## Lu2YN3 [Immm]
r²SCAN results
net moment: 0.00 μB/atom

## cubic Y2Pt2O7 (110) surface [Fd-3m]
r²SCAN results
surface energy: 2.32 J/m2

## rhombohedral KLa12Sn2MoO24 [R-3]
r²SCAN results
remark: the magnetic order is undecided
net moment: 0.07 μB/atom

## MoZn4In7Sn4Sb15Br [P1]
r²SCANh results
volume: 32.5 Å³/atom

## VSbO4 [P21/m]
r²SCAN+D4 results
density: 4.21 g/cm³
measured: VSbO4 (P42/mnm): density 5980 kg/m³, or 5.98 g/cm³

## rhombohedral Zr17N18 [R-3m]
r²SCAN results
remark: the magnetic order is undecided
largest atomic moment: 0.11 μB
magnetisation: 0.03 T
size of the spin polarisation at Fermi level: 36 %

## hexagonal Nb5AlSb3 [P63/mcm]
r²SCAN results
volume: 18.6 Å³/atom

## tetragonal Zr2Ir2SnTe [P-4m2]
r²SCAN results
energy of formation: -0.99 eV/atom

## trigonal Hg4CdTe5 (11-22) surface [P3m1]
r²SCAN+rVV10 results
surface energy: 0.29 J/m2

## triclinic Hf7AsO16 [P1]
r²SCAN results
shear modulus: 93 GPa
Young's modulus: 241 GPa

## cubic silicon(IV) oxide [Im-3m]
HSE results
calculated least direct gap: 7.24 eV
measured: SiO2 (P42/mnm): optical gap 8.75 eV (single crystal, 290 K, optical absorption threshold)

## tetragonal MgHgSn2P4 [I-4]
r²SCAN+rVV10 results
calculated band gap: 0.98 eV

## triclinic sodium wolframate [P-1]
r²SCAN results
calculated least direct gap: 5.16 eV

## triclinic MgInAl2AsSe4 [P1]
HSE results
calculated least direct gap: 2.79 eV
calculated band gap with spin-orbit coupling: 2.70 eV

## rhombohedral Pb5Hf4ZrO15 [R3m], neutral vacancy on the O sublattice (V(O)), O-rich limit
r²SCAN results
defect formation energy: 5.49 eV

## rhombohedral InGa4Sb5 [R3m]
r²SCAN+rVV10 results
density: 5.60 g/cm³
energy above competing phases: 15 meV/atom
cohesive energy: 3.05 eV/atom

## monoclinic AgMg23Cd7GaO32 [Cm]
r²SCANh results
calculated band gap: 2.42 eV

## C49 zirconium disilicide
r²SCAN results
density: 4.87 g/cm³
cohesive energy: 5.67 eV/atom
states at Fermi level: 0.213 per eV per atom
measured: density 4880 kg/m³ (orthorhombic)

## tetragonal BaLa2AlO4N [I4/mcm]
r²SCAN results
net moment: 0.00 μB/atom

## triclinic PtGe2Si3As2 [P-1]
r²SCAN+rVV10 results
net moment: 0.00 μB/atom

## cubic TlIn3P4 [P-43m]
r²SCAN+rVV10 results
net moment: 0.00 μB/atom

## Li4CdGe2TeSe6 [Cc]
r²SCAN results
density: 4.16 g/cm³
energy above competing phases: 2 meV/atom
cohesive energy: 3.19 eV/atom

## LiMgFeCr2VO8 [C2/m]
r²SCAN results
energy of formation: -2.41 eV/atom

## cubic PtCuAl2 [Fm-3m]
GGA-PBEsol results
density: 9.53 g/cm³
states at Fermi level: 0.22 per eV per atom